Mn<sub>3</sub>Pt<sub>2</sub> (P4/mmm, No. 123), uniaxial [100] strain of -1% by DFT (PBEsol) (remark: not the ground state; doubtful; without LO-TO splitting) -> ω<sub>max</sub>(Γ) 261 cm-1
LaZrN<sub>2</sub>I (P2<sub>1</sub>/m, No. 11), at 2 GPa by DFT (PBEsol) (remark: without LO-TO splitting) -> ω<sub>max</sub>(Γ) 668 cm-1
MnAl (Pm-3m), +1% biaxial strain in the (111) plane by DFT (r2SCAN) (remark: without LO-TO splitting) -> ω<sub>max</sub>(Γ) 310 cm-1
SrIn<sub>5</sub> (P6/mmm, No. 191), shear strain of +1.12% between the [11-20] and [0001] directions by DFT (r2SCAN) (remark: without LO-TO splitting) -> ω<sub>max</sub>(Γ) 126 cm-1
SrZn2P2 (P-3m1), at 12 GPa by DFT (PBEsol) (remark: without LO-TO splitting) -> ω<sub>max</sub>(Γ) 348 cm-1 [measured: SrZn2P2 (P-3m1): highest zone-centre phonon 313 cm⁻¹ (film, Raman)]
Pd4Ni (I4/mmm) by DFT (r2SCAN) (remark: without LO-TO splitting) -> ω<sub>max</sub>(Γ) 239 cm-1
HgGeSb<sub>2</sub> (R-3m, No. 166) by hybrid DFT (HSE06) (remark: without LO-TO splitting) -> ω<sub>max</sub>(Γ) 132 cm-1
Sr<sub>3</sub>ZnAl<sub>3</sub>Si<sub>2</sub> (P-62m, No. 189) by DFT (PBEsol) (remark: without LO-TO splitting) -> ω<sub>max</sub>(Γ) 249 cm-1
MgAl<sub>2</sub>HfO<sub>6</sub> (R3, No. 146), constrained to the MgGa<sub>2</sub>HfO<sub>6</sub> lattice by DFT (r2SCAN) (remark: without LO-TO splitting) -> ω<sub>max</sub>(Γ) 658 cm-1
moncheite (PtTe<sub>2</sub>), biaxially strained by -1.6% in the (0001) plane by SevenNet-0 (machine-learned potential) (remark: without LO-TO splitting) -> ω<sub>max</sub>(Γ) 124 cm-1
Cr<sub>2</sub>InGaO<sub>8</sub> (Imm2, No. 44) by DFT (r2SCAN) (remark: without LO-TO splitting) -> ω<sub>max</sub>(Γ) 752 cm-1
Pb<sub>2</sub>ZnO<sub>2</sub>I<sub>2</sub> (C2/m, No. 12), constrained to the Pb<sub>2</sub>CdO<sub>2</sub>I<sub>2</sub> lattice by DFT (LDA) (remark: without LO-TO splitting) -> ω<sub>max</sub>(Γ) 426 cm-1
Mg<sub>2</sub>SiO<sub>4</sub> (P-3m1, No. 164), uniaxial [1-100] strain of -1.2% by DFT (r2SCAN) (remark: without LO-TO splitting) -> ω<sub>max</sub>(Γ) 984 cm-1 [measured: unstrained Mg2SiO4 (Fd-3m): highest zone-centre phonon 834 cm⁻¹ (Raman)]
Zr<sub>2</sub>Al (I4/mcm, No. 140), uniaxial [100] strain of +4.5% by DFT (PBEsol) (remark: without LO-TO splitting) -> ω<sub>max</sub>(Γ) 395 cm-1
TaRuIrCo (Pmmm, No. 47) by DFT (PBEsol) (remark: without LO-TO splitting) -> ω<sub>max</sub>(Γ) 213 cm-1
LiInTe<sub>2</sub> (P-3m1, No. 164), uniaxial strain ∥ [11-20]: +1.5%, transverse dimensions constant by PET-OMat-S (machine-learned potential) (remark: without LO-TO splitting) -> ω<sub>max</sub>(Γ) 213 cm-1
Cs2K2ZnSb2 (R-3m) by DFT (LDA) (remark: without LO-TO splitting) -> ω<sub>max</sub>(Γ) 291 cm-1
ordered AlP<sub>0.4</sub>Sb<sub>0.6</sub> (I-4m2, No. 119) by PET-OMat-S+D3(BJ) (machine-learned potential) (remark: without LO-TO splitting) -> ω<sub>max</sub>(Γ) 408 cm-1
Cd<sub>5</sub>Hg<sub>2</sub>S<sub>6</sub>Se (Imm2, No. 44) by DFT (r2SCAN) (remark: without LO-TO splitting) -> ω<sub>max</sub>(Γ) 286 cm-1
TiCo2Ni (P4/mmm) by DFT (r2SCAN) (remark: doubtful; without LO-TO splitting) -> ω<sub>max</sub>(Γ) 303 cm-1
TaRhIrAl (Pmmm) by HSEsol (remark: without LO-TO splitting) -> ω<sub>max</sub>(Γ) 330 cm-1
OsGaAl (I4mm) by DFT (r2SCAN) (remark: without LO-TO splitting) -> ω<sub>max</sub>(Γ) 386 cm-1
ScAgCuSi (F-43m) by DFT (LDA) (remark: without LO-TO splitting) -> ω<sub>max</sub>(Γ) 255 cm-1
Ca<sub>2</sub>IrH<sub>5</sub> (I4mm, No. 107), constrained to the Sr<sub>2</sub>IrH<sub>5</sub> lattice by N12-SX (remark: without LO-TO splitting) -> ω<sub>max</sub>(Γ) 2020 cm-1
Cu2CrBr6 (R-3) by r²SCAN+rVV10 (remark: without LO-TO splitting) -> ω<sub>max</sub>(Γ) 273 cm-1
Cd<sub>3</sub>ZnTe<sub>3</sub>S (Pmm2, No. 25) by Stillinger-Weber (force field) (remark: without LO-TO splitting) -> ω<sub>max</sub>(Γ) 390 cm-1
GaAlP2 (P-4m2) by DFT (PBEsol) (remark: without LO-TO splitting) -> ω<sub>max</sub>(Γ) 451 cm-1
BiSAt (P2<sub>1</sub>/m, No. 11), uniaxial strain ∥ [100]: +4.5%, transverse dimensions constant by HSE06+D3(BJ) (remark: without LO-TO splitting) -> ω<sub>max</sub>(Γ) 258 cm-1
InAlSe2Te (Cm), +0.8% biaxial strain in the (001) plane by r²SCAN+D3(BJ) (remark: without LO-TO splitting) -> ω<sub>max</sub>(Γ) 317 cm-1
NbW<sub>2</sub>Mo<sub>9</sub> (Immm, No. 71) by PET-OMat-S (machine-learned potential) (remark: without LO-TO splitting) -> ω<sub>max</sub>(Γ) 256 cm-1
half-Heusler ScRhTe, biaxially strained by +2.25% in the (001) plane by DFT (PBEsol) (remark: without LO-TO splitting) -> ω<sub>max</sub>(Γ) 233 cm-1
NaLiGa<sub>2</sub>Te<sub>4</sub> (I-4, No. 82) by DFT (r2SCAN) (remark: without LO-TO splitting) -> ω<sub>max</sub>(Γ) 250 cm-1